Simulation summary

Tm2Ir5B4 (Fmmm) by DFT (r2SCAN) (remark: 4f moments left out) → magnetic moment 0.00 μ_B/atom
RbAuBr4 (P21/c) by r2SCAN+rVV10 → shear modulus G 6 GPa, E 17 GPa
MnIr2Al4 (Immm) by DFT (r2SCAN) → magnetic moment 0.00 μ_B/atom
Mg3(SO4)2(OH)2 (C2/m) by hybrid DFT (HSE06) → magnetic moment 0.00 μ_B/atom
CsCaAs (P4/nmm) by DFT (PBE) → V/N 37.8 Å^3/atom
Rb2CuSb (Cmcm) by hybrid DFT (HSE06) → formation enthalpy -0.38 eV atom⁻¹
Ag2CoF7 (P-1) by r2SCAN+U → V/N 17.8 Å^3/atom
CaZnNH (P3m1) by DFT (r2SCAN) → energy above the convex hull of competing phases 129 meV/atom
LiHS (Ama2) by DFT (r2SCAN) → magnetic moment 0.00 μ_B/atom
MnV2O6 (P42/mnm) by DFT (r2SCAN) → magnetic moment 0.56 μ_B/atom
SrAgPb (P63/mmc) by DFT (r2SCAN) → formation enthalpy -0.45 eV atom⁻¹
Cs3SnCl (P63/mmc) by DFT (PBE) → V/N 54.5 Å^3/atom
Mg2RuAg (Fm-3m) by DFT (r2SCAN) → crystal density 6.70 g cm⁻³, E_coh 3.16 eV atom⁻¹, DOS at the Fermi level 0.37 per eV per atom
CsMgP (P4/nmm) by DD-RSH-CAM with spin-orbit coupling → calculated E_g^dir − E_g (DD-RSH-CAM) 0.04 eV
Nb9C8S2 (P-3m1) by DFT (PBE) → formation enthalpy -0.63 eV atom⁻¹
double perovskite Cs2CuSbCl6 by DFT (r2SCAN) → formation enthalpy -1.49 eV atom⁻¹
CaSiS3 (P212121) by r2SCAN+rVV10 → formation enthalpy -1.41 eV atom⁻¹
NiClF (P3m1) by r2SCAN+U+rVV10 → formation enthalpy -1.53 eV atom⁻¹
Ag2SmO4 (I41/a) by DFT (PBE) (remark: 4f moments left out) → magnetic moment 0.09 μ_B/atom
BaSe2 (C2/c) by DFT (r2SCAN) → calculated bandgap energy 1.07 eV
SiC (P-6m2) by DFT (PBE) → crystal density 1.55 g cm⁻³, energy above the convex hull of competing phases 503 meV/atom, E_coh 5.91 eV atom⁻¹ [experiment: SiC (F-43m): cohesive energy 6.48 eV per atom (with the zero-point energy taken out); SiC (α, P63mc): density 3.15 g/cm³ (single crystal, whisker)]
Th2SiO6 (C2/c) by DFT (r2SCAN) → crystal density 8.47 g cm⁻³, energy above the convex hull of competing phases 77 meV/atom, E_coh 7.47 eV atom⁻¹
K3FeBrF5 (P4/m) by r2SCAN+U → formation enthalpy -2.57 eV atom⁻¹
CrF3 (Pnma) by r2SCAN+U → calculated bandgap energy 3.45 eV
RbVF6 (R-3m) by r2SCAN+rVV10 → crystal density 3.49 g cm⁻³, energy above the convex hull of competing phases 5 meV/atom, E_coh 4.51 eV atom⁻¹
YAlO3 (Pnma) by DFT (r2SCAN) → bulk modulus 210 GPa [experiment: bulk modulus 192 GPa]
Na5Li6Bi4 (P-43m) by DFT (r2SCAN) → formation enthalpy -0.53 eV atom⁻¹
RuReCl6 (P-31m) by DFT (r2SCAN) → V/N 25.5 Å^3/atom
NiGa2S4 (P-3m1) by hybrid DFT (HSE06) → calculated bandgap energy 2.13 eV [experiment: band gap 1.6 eV (0 K, indirect absorption edge against temperature)]
RbAg2NbS4 (C2/m) by r2SCAN+rVV10 → crystal density 4.22 g cm⁻³, E_coh 4.10 eV atom⁻¹
Li3TcO4 (Cmmm) by DFT (r2SCAN) → V/N 8.7 Å^3/atom
W2BeB2 (Cmmm) by DFT (r2SCAN) → V/N 10.0 Å^3/atom